DFT results

Calculations on monoclinic NbP$_2$ (C2/m) with r2SCAN yield a modulus of elasticity in shear of 111.2 GPa and a tensile modulus of 271 GPa. Calculations on trigonal Fe$_6$Co$_2$Al (P$\bar{3}$m1) with r2SCAN yield a volumetric mass density of 7.65 g cm⁻³, an energy relative to the most stable decomposition products of 16 meV/atom, a cohesive energy of 4.74 eV atom⁻¹ and a D(E$_F$) of 0.53 per eV per atom. Calculations on orthorhombic LiBaSr$_2$Sc$_2$GaAs$_2$O$_5$(151) (Cmme) with r2SCAN (remark: may be polar) yield a surface energy per unit area of 1.04 J/m^2. With r2SCAN, we obtain for monoclinic Zr$_3$Mo$_2$Co$_2$Si$_2$ (P2$_1$/m) (remark: the magnetic order is undecided) a largest atomic magnetic moment of 1.30 μ_B, a volume magnetization μ$_{0M}$ of 0.18 T, a spin polarization ratio at the Fermi energy (absolute value) of 1 % and an energy by which FM order is favored over the best competing order of 0.0 meV per magnetic atom. Calculations on the (21-31) surface of YMn3B2 (P6/mmm) with r2SCAN yield a surface energy per unit area of 2.13 J/m^2. With r2SCAN, we obtain for monoclinic Ir$_2$PdGe (P2$_1$/m) a ΔH$_f$ of -0.19 eV atom⁻¹. With r2SCAN, we obtain for trigonal BaSrZrO$_4$ (P$\bar{3}$1m) a volumetric mass density of 5.40 g cm⁻³, an energy relative to the most stable decomposition products of 292 meV/atom and a cohesive energy of 6.11 eV atom⁻¹. With G₀W₀@r²SCAN, we obtain for tetragonal RbSiNH$_4$F$_{14}$ (I$\bar{4}$) a smallest vertical quasi-particle gap at the G₀W₀ level with an r²SCAN reference of 10.40 eV and a difference between the direct and fundamental band gaps (G0W0 from r2SCAN) of 0.00 eV. Calculations on orthorhombic ZrVGe$_2$ (Pbam) with r2SCAN yield a cell volume per atom of 16.7 A^3/atom. With r²SCAN+U, we obtain for orthorhombic CuFeSc$_2$O$_5$ (Pna2$_1$) a bulk modulus of 158 GPa. Calculations on monoclinic Mg$_3$Mn$_2$N$_4$ (C2/m) with r2SCAN yield a volumetric mass density of 4.17 g cm⁻³, an energy relative to the most stable decomposition products of 110 meV/atom, a cohesive energy of 4.14 eV atom⁻¹ and a D(E$_F$) of 0.09 per eV per atom. Calculations on hexagonal CsCr$_2$OsO$_6$ (P6$_3$22) with r²SCAN+U yield a volumetric mass density of 5.26 g cm⁻³ and an energy relative to the most stable decomposition products of 16 meV/atom. Calculations on Ga5AlAs6 (P63cm) with r2SCAN yield a volumetric mass density of 5.02 g cm⁻³, an energy relative to the most stable decomposition products of 6 meV/atom and a cohesive energy of 3.39 eV atom⁻¹. With r2SCAN, we obtain for monoclinic AlTi$_3$N$_5$ (C2/m) a cell volume per atom of 10.4 A^3/atom. Calculations on LuCoC (P42/mmc) with r2SCAN yield a largest atomic magnetic moment of 1.31 μ_B, a volume magnetization μ$_{0M}$ of 0.00 T, a spin polarization ratio at the Fermi energy (absolute value) of 0.00 % and an energy by which FM order is favored over the best competing order of -55 meV per magnetic atom. With r2SCAN, we obtain for rhombohedral BaSnRuO$_5$ (R3m) a volumetric mass density of 7.13 g cm⁻³, an energy relative to the most stable decomposition products of 51 meV/atom, a cohesive energy of 5.16 eV atom⁻¹ and a D(E$_F$) of 0.11 per eV per atom. Calculations on orthorhombic NaLaMn$_2$O$_6$ (Pmma) with r²SCAN+U yield a volumetric mass density of 5.71 g cm⁻³ and an energy relative to the most stable decomposition products of 37 meV/atom. With r2SCAN, we obtain for orthorhombic Al$_2$SiO$_5$ (Imm2) a cell volume per atom of 10.9 A^3/atom. Experiment gives Al2SiO5 (P-1) a volume of 9.13 Å³/atom (diffraction). Calculations on rhombohedral GaVO$_2$ (R$\bar{3}$m) with r2SCAN yield a volumetric mass density of 5.64 g cm⁻³, an energy relative to the most stable decomposition products of 146 meV/atom, a cohesive energy of 5.27 eV atom⁻¹ and a D(E$_F$) of 0.25 per eV per atom. Calculations on Cs3Au3Bi2 (Cmce) with HSE06 with spin-orbit coupling yield a relative weight of the Rashba component in the HSE06 conduction-band-edge spin texture of 0.00 %, a valence-band-edge valley splitting calculated with HSE06 of 0.000 meV and a difference between the minimum direct gap and the fundamental gap (HSE06+SOC) of 0.00 eV. With r2SCAN, we obtain for orthorhombic SrNbO$_2$ (Immm) a theoretical band gap E$_g$ of 0.20 eV. With r2SCAN, we obtain for Al2 B1 Fe2 Tb1 (P4/mmm) (remark: 4f moments left out) a net magnetization of 0.00 μB/atom. With r2SCAN, we obtain for KPF6 (R-3) a net magnetization of 0.00 μB/atom. With r2SCAN, we obtain for rhombohedral Mg$_3$Si$_9$B$_{36}$C (R3m) a bulk modulus of 168 GPa. With G₀W₀@r²SCAN, we obtain for triclinic ReSi$_{18}$N$_{30}$H$_{11}$ (P1) (start: r²SCAN) a smallest vertical quasi-particle gap at the G₀W₀ level with an r²SCAN reference of 2.45 eV. Calculations on CoPd2ZrO6 (P-1) with r²SCAN+U yield a theoretical band gap E$_g$ of 0.21 eV. With r²SCAN+rVV10, we obtain for orthorhombic Y$_2$NiBi$_4$ (Pccm) a volumetric mass density of 9.62 g cm⁻³, a cohesive energy of 4.02 eV atom⁻¹ and a D(E$_F$) of 0.467 per eV per atom. Calculations on LiCrS2 (P63mc) with HSE06 yield a theoretical smallest direct gap of 2.69 eV. With r2SCAN, we obtain for orthorhombic LaCoSi$_2$(001) (Cmcm) a surface energy per unit area of 1.31 J/m^2. Calculations on monoclinic Zn$_2$Ti$_2$O$_5$ (Pm) with r²SCAN+U yield a cell volume per atom of 11.4 A^3/atom. Calculations on orthorhombic Ni$_4$GeAs(111) (Pnma) (spin polarisation off) with r2SCAN yield a WF of 4.83 eV. Calculations on monoclinic B$_3$N$_3$I$_2$ (Pc) with r²SCAN+rVV10 yield a theoretical band gap E$_g$ of 0.91 eV.